Computed values

## Ge2SbBiTe5 in P3m1
rev-vdW-DF2 results
volume: 30.7 Å³/atom

## Hf3W3Si2C4 in P3m1
PBEsol results
density: 12.77 g/cm³
mean distance to the nearest neighbour: 2.270 Å
lattice constant a: 3.160 Å
lattice constant c: 17.91 Å
mean distance from the Si site to its 12 nearest neighbours: 2.941 Å

## SnGeSiN4 in Pm, under uniaxial strain of -1% in the [100] direction
PBEsol results
electron effective mass: 0.28 m_e

## ScAlO3 in C2/m
PBE results
volume: 10.7 Å³/atom
measured: ScAlO3 (Pnma): volume 9.30 Å³/atom (293 K, diffraction)

## HfZr3O8 in P-42m, +2% equibiaxial strain in (001)
PET-OMat-S (machine-learned potential) results
volume: 11.8 Å³/atom

## MgTaNbO6 in P-421m
r²SCAN results
remark: doubtful: it includes the strain energy of another functional's geometry
formation energy: -3.04 eV/atom

## Ge2Si in C2/m, +0.5% equibiaxial strain in (001)
GW (G0W0 from PBEsol) results
calculated smallest direct gap: 1.464 eV

## CsCl-type TiRu
PBEsol results
volume: 14.1 Å³/atom
measured: volume 14.42 Å³/atom (diffraction)

## FeCoNi in Imm2, under uniaxial strain of +1% in the [010] direction
LDA results
magnetic moment: 1.63 μB/atom
measured: unstrained Fe0.3333Co0.3333Ni0.3333 (alloy, Fm-3m): saturation moment per atom 1.7 μB (5 K, SQUID magnetometry)

## As4Se3S3, nanosheet, +4% uniaxial strain along the shortest lattice vector, other dimensions fixed
PBE results
electron effective mass: 0.94 m_e

## chromium monocarbide in P-6m2, same cell size and shape as WC
LDA (VWN) results
magnetic moment: 0.00 μB/atom

## Al2PAs in R3m
MACE-MPA-0+D3(BJ) (machine-learned potential) results
bulk modulus: 96 GPa

## WMnO4 in Cmmm
revPBE results
remark: doubtful: it includes the strain energy of another functional's geometry
formation energy: -1.72 eV/atom
measured: WMnO4 (monoclinic, P2/c): formation enthalpy -1305 kJ/mol (298 K)

## BeAu2 in I4/mmm
PBE results
lattice constant a: 2.906 Å
lattice constant c: 10.39 Å
density: 15.25 g/cm³
mean distance to the nearest neighbour: 2.525 Å

## vanadium(III) oxybromide, nanosheet
PBEsol results
work function: 4.93 eV

## Ag3CuCo2Sn2 in Amm2, under uniaxial strain of -3% in the [100] direction
PBEsol results
magnetic moment: 0.23 μB/atom